According to PET-OMat-S (machine-learned potential), CoFe7 (space group Fm-3m) (remark: without LO-TO splitting) has a maximum zone-center phonon frequency (no LO-TO splitting) of 257 cm^-1.
At the MACE-MPA-0 (machine-learned potential) level, Zr2WSi2 (space group P4/mbm) (remark: without LO-TO splitting) shows a maximum zone-center phonon frequency (no LO-TO splitting) of 397 cm^-1.
At the PET-OMAD-S (machine-learned potential) level, Zr4CdC3 (space group P63/mmc) (remark: without LO-TO splitting) shows a maximum zone-center phonon frequency (no LO-TO splitting) of 606 cm^-1.
According to r2SCAN, tetragonal Ti2CoNi (space group I4/mmm) (remark: without LO-TO splitting) has a maximum zone-center phonon frequency (no LO-TO splitting) of 302 cm^-1.
At the PBEsol level, monoclinic KTlO (space group C2/m) (-3.6% uniaxial strain along [010]) (remark: without LO-TO splitting) shows a maximum zone-center phonon frequency (no LO-TO splitting) of 365 cm^-1.
At the SevenNet-0 (machine-learned potential) level, rhombohedral CoCuSn6 (space group R-3) (remark: without LO-TO splitting) shows a maximum zone-center phonon frequency (no LO-TO splitting) of 201 cm^-1.
At the PBEsol level, tetragonal UAsTe (space group P4/nmm) (+1.5% biaxial strain in the (001) plane) (remark: without LO-TO splitting) shows a maximum zone-center phonon frequency (no LO-TO splitting) of 191 cm^-1.
According to PBEsol, hexagonal TaWN2 (space group P-6m2) (-3.6% biaxial strain in the (0001) plane) (remark: without LO-TO splitting) has a maximum zone-center phonon frequency (no LO-TO splitting) of 565 cm^-1.
At the PBEsol level, trigonal Zn2SnTe3 (space group P-3m1) (remark: without LO-TO splitting) shows a maximum zone-center phonon frequency (no LO-TO splitting) of 147 cm^-1.
According to PET-OMat-S (machine-learned potential), orthorhombic TaMo3Ir2Co2 (space group Fmm2) (remark: without LO-TO splitting) has a maximum zone-center phonon frequency (no LO-TO splitting) of 241 cm^-1.
According to PET-OMat-S (machine-learned potential), trigonal Pt2Al3 (space group P-3m1) (-1.2% uniaxial strain along [0001]) (remark: without LO-TO splitting) has a maximum zone-center phonon frequency (no LO-TO splitting) of 355 cm^-1.
At the r2SCAN+D3(BJ) level, orthorhombic CO2 (carbon dioxide) (space group Pbcn) (-0.75% biaxial strain in the (100) plane) (remark: without LO-TO splitting) shows a maximum zone-center phonon frequency (no LO-TO splitting) of 2404 cm^-1. In the lab, CO2 (alpha-CO2 (cubic), Pa-3) shows a highest zone-centre phonon of 2344 cm⁻¹ (film, 65 K, infrared transmission spectroscopy).